Task: estimate the mTASK result for Sn<sub>2</sub>MgO<sub>3</sub> in Pmn2<sub>1</sub>.
Answer: calculated band gap 2.28 eV

Task: estimate the HSE06 hybrid DFT result for Pd<sub>4</sub>Ir<sub>4</sub>Si<sub>3</sub>Ge in I4mm.
Answer: formation enthalpy -0.63 eV per atom

Task: estimate the PET-MAD-S 1.6 (machine-learned potential) result for PbSn4Te5 in R-3m.
Answer: lowest ω<sub>opt</sub>(Γ) (< 0 if imaginary) 14.40 cm^-1

Task: estimate the r2SCAN meta-GGA result for Mg2Be3S4Se in Imm2.
Answer: calculated band gap 2.91 eV

Q: What does HSE06 hybrid DFT give for Sc4CPb2 in I4/mmm?
A: The bulk modulus K is 81 GPa.

Task: estimate the HSE06 hybrid DFT result for MoO<sub>3</sub> in P-42<sub>1</sub>m.
Answer: calculated lowest direct band-gap energy E<sub>dir</sub> 2.206 eV and median of the optical transition energies 5.792 eV
Measurements on MoO3 (orthorhombic alpha-MoO3, Pnma) find a smallest direct gap of 3.2 eV (nanostructure, diffuse reflectance spectroscopy).

Task: estimate the HSE06 hybrid DFT result for ZrNbTi<sub>2</sub>V<sub>2</sub>Ru<sub>2</sub> in P-4m2.
Answer: net spin moment 0.00 μB per atom

Task: estimate the MACE-MPA-0 (machine-learned potential) result for CaPt<sub>2</sub>GaSi in P4/nmm.
Answer: lowest ω<sub>opt</sub>(Γ) (< 0 if imaginary) 44.78 cm^-1